{"formula": "Hf2WAu", "sg": "No. 123", "xc": "DFT-LDA", "volume [Å³/atom]": 17.9}
{"formula": "Li4SrP2", "sg": "No. 166", "xc": "DFT-LDA", "volume [Å³/atom]": 16.8}
{"formula": "3R-AgInO2", "case": "+0.8% equibiaxial strain in (11-20)", "xc": "WC", "calculated band gap [eV]": 0.19, "expt.": "AgInO2 (R-3m): optical gap = 2.1 eV (from a Tauc plot, at an unstated temperature, by diffuse reflectance, on a powder)"}
{"formula": "La2PtSe", "sg": "No. 166", "xc": "PET-OMat-S (machine-learned potential)", "bulk modulus [GPa]": 60}
{"formula": "HfV3Ga2N2", "sg": "No. 156", "xc": "DFT (PBEsol)", "phonon-limited resistivity at 300 K [μΩ cm]": 51.2}
{"formula": "Cs2Li3At5", "sg": "No. 12", "case": "+2.4% equibiaxial strain in (100)", "xc": "HISS+SOC", "calculated smallest direct gap [eV]": 3.107}
{"formula": "TaRu4Al3", "sg": "No. 47", "xc": "SevenNet-0 (machine-learned potential)", "lowest optical phonon at the zone centre (negative if imaginary) [cm⁻¹]": 59.36}
{"formula": "Ga2Al3N5", "sg": "No. 139", "case": "pressure: 6 GPa", "xc": "PBE0", "calculated band gap [eV]": 4.30, "expt.": "Ga2Al3N5 (alloy, P63mc): band gap = 5.0 eV (film, 10 K, band-edge photoluminescence peak)"}
{"formula": "Rb3AlGa2O6", "sg": "No. 12", "xc": "MACE-MPA-0 (machine-learned potential)", "energy of formation [eV/atom]": -1.89}
{"formula": "TiAs2", "sg": "No. 181", "xc": "HSE06 hybrid DFT", "volume [Å³/atom]": 16.1}
{"formula": "Sc4FeRu3", "sg": "No. 229", "xc": "r2SCAN meta-GGA", "volume [Å³/atom]": 16.5}
{"formula": "GaAlO3", "sg": "No. 8", "xc": "DFT (PBEsol)", "remark": "doubtful: it relaxed to a cell whose proportions differ from the given one's by over 8%", "mean electronic relative permittivity": 2.941, "long-wavelength refractive index (mean over directions)": 1.715}